SOGGA gives a (11-20) slab of Ag6 Al1 In1 (space group R-3) (11.5 Å film) an average DOS within approximately ±0.2 eV of the Fermi level of 0.276 states/eV per atom. r2SCAN+rVV10 predicts that Sr at the Ba position (10-fold site) in Ba4 Br6 O1 (space group P63mc) (1 in 16) (remark: doubtful: it includes the strain energy of another functional's geometry) has a substitutional energy of 0.4 eV. r2SCAN gives NiNb2S4Se2 (space group C2/m) an average DOS within approximately ±0.2 eV of the Fermi level of 0.180 states/eV per atom. PBEsol predicts that Cu1 O1 (space group I4/m) has a volume of 11 Å3/atom. In the lab, Cu1 O1 (C2/c) shows a volume of 10.13 Å³/atom (diffraction). PBEsol predicts that a (111) slab of L12 VPd3 (8.9 Å film) (remark: doubtful: the cell isn't fully relaxed) has a work function Φ of 5.1 eV. mTASK predicts that a neutral Be vacancy (site 1 of 2) in B1 Be2 H3 O5 (space group P1) (33-atom cell) has a total spin moment ms of the cell of 2 μ_B and a max. atomic spin moment ms of 0.490 μ_B. PBEsol predicts that Ag2 Ca1 La2 Sr1 Te6 (space group Pm) has a CBM effective mass of 0.37 m_e. EV93 predicts that Hf1 Li1 Pb1 Rh1 (space group F-43m) has a median energy of optical transitions of 3.034 eV. HSE06 predicts that a (001) slab of Au6 Cu5 (space group Immm) (17.8 Å film) has a calculated energy gap of 0.0 eV. r2SCAN-L predicts that Hf6 Ni1 Se2 (space group P-62m) has an average DOS within approximately ±0.2 eV of the Fermi level of 0.527 states/eV per atom. PBEsol gives a (010) slab of Cd1 O3 Sn1 Zn1 (space group P21/m) (4.4 Å film) a surface energy γ of 0.6 J/m^2. SOGGA predicts that Ta1 W7 (space group P4/mmm) has an average DOS within approximately ±0.4 eV of the Fermi level of 0.398 states/eV per atom. PBEsol predicts that a (101) slab of Ir8 Pt1 (space group I4/mmm) (3.5 Å film) has a work function Φ of 5.2 eV. PBEsol gives Ag1 Al5 Co2 Cu2 (space group Cm) an elastic-constant Debye temperature TD of 468.7 K. OFR2 gives a neutral Al vacancy (11-fold site) in Al6 Ge2 Rh1 (space group P31m) (54-atom cell, from the pure elements) (remark: doubtful: it includes the strain energy of another functional's geometry) a formation energy E_f of 0.4 eV. LAK gives a neutral Mo-on-Sn antisite (site 1 of 2) in NbMoSn2S8 (space group Pmm2) (24-atom cell) an average DOS within approximately ±0.4 eV of the Fermi level of 0.373 states/eV per atom. HSE06 gives a neutral Au-on-Al antisite in Hf3Au2Al (space group Fd-3m) (24-atom cell) a calculated electronic gap between occupied and empty levels of 0.000 eV. r2SCAN gives Al2 S1 Se1 Te1 (space group Cc) a mass per unit volume of 3.380 g/cm3, a mean distance to the closest neighbouring atom of 2.372 Å, a cell length a of 10.44 Å, a lattice constant b of 9.763 Å, a cell length c of 7.255 Å and a β (conventional cell) of 129.0 °. PBEsol+DMFT predicts that a (010) slab of Mn2 Se4 Ti1 (space group Cm) (3.5 Å film) has a maximum long-time d-shell magnetic moment in the paramagnetic phase of 4.772 μ_B and a maximum instantaneous local moment of a d shell of 4.796 μ_B. r2SCAN predicts that Ni at the Co position (site 1 of 2) in C14 Laves phase NbCo2 (1 in 24) has a substitutional energy of -0.2 eV. MVS predicts that N1 Sc3 Zn1 (space group R-3c) has a calculated energy gap of 0.0 eV. HSE06 gives Sn at the S position in famatinite Cu3SbS4 (space group I-42m) (25% Sn) an average DOS within approximately ±0.4 eV of the Fermi level of 0.276 states/eV per atom. r2SCAN predicts that a (110) slab of Ca1 Sc4 Zn5 (space group P4/mmm) (4.7 Å film) has an average DOS within approximately ±0.2 eV of the Fermi level of 1.259 states/eV per atom. PBEsol predicts that Ni1 Pd3 Rh8 Ti4 (space group I4/mmm) has a volume of 14 Å3/atom.